| compound | space group | case | experiment | theory | remark | result |
|---|---|---|---|---|---|---|
| rock-salt YAs | Fm-3m | at 4.5 GPa | - | PBE | - | DOS near E<sub>F</sub> (about ±0.2 eV) 0.114 states/eV per atom |
| GeC<sub>5</sub>Si<sub>2</sub> | Cm | uniaxial strain ε = +2% along [100] | - | HSE06@PBE | - | calculated minimum direct band gap 2.528 eV |
| AlGa<sub>2</sub>PAs<sub>2</sub> | Pm | under biaxial strain of -1% in the (001) plane | - | PBE+D3(BJ) | - | electron effective mass m* 0.17 m_0 |
| AlPb2TaO6 | Pmm2 | - | - | r2SCAN | doubtful: it includes the strain energy of another functional's geometry | E<sub>f</sub> -2.49 eV per atom |
| AlInSc<sub>2</sub>N<sub>4</sub> | R-3m | under biaxial strain of +2.4% in the (0001) plane | - | PBE | - | hole effective mass (harmonic mean over directions) 0.662 m_0 |
| fcc Ag | - | - | volume = 17.06 Å³/atom (diffraction) | SevenNet-0 (machine-learned potential) | - | volume per atom 18.1 Å³/atom |
| NbLiO<sub>2</sub> | P6<sub>3</sub>/mmc | under biaxial strain of +1% in the (0001) plane | unstrained NbLiO2 (P63/mmc): volume = 9.66 Å³/atom (diffraction) | r2SCAN | - | volume per atom 9.7 Å³/atom |
| 4H-SiC | P63mc | +3% biaxial strain in the (0001) plane | SiC (4-layer polytype, P63mc): size of the birefringence = 0.0543 (doped, at 584 nm, interference fringes in a prism); unstrained SiC (4H, P63mc): electronic permittivity = 6.78 (along c), refractive index = 2.6 (300 K, approximate, below the gap and above infrared absorption bands) | PBE | - | minimum optical phonon frequency ω<sub>min</sub> at the Γ point (imaginary modes negative) 190.2 cm-1; average electronic part of the relative permittivity 7.293; n<sub>∞</sub> (orientational average) 2.701; linear birefringence (e-ray index minus o-ray index) -0.002 |